Calculated properties

1. monoclinic SrSO<sub>3</sub>(010) surface (P2<sub>1</sub>/m), thickness t = 13.1 Å: HSE06@PBE theoretical minimum vertical band gap 5.427 eV
2. Ga3B2As4Sb (R3m), (11-20) surface, 3.9 Å film: PBE theoretical minimum vertical band gap 1.363 eV
3. trigonal CdZnSSe (P3m1): r2SCAN theoretical minimum vertical band gap 1.076 eV; vs measured: Cd0.5Zn0.5S0.5Se0.5 (wurtzite, P63mc): band gap = 2.43 eV (film, 300 K, optical transmission)
4. RbAu (Pm-3m), (110) surface, 11.9 Å film: RPBE theoretical minimum vertical band gap 1.071 eV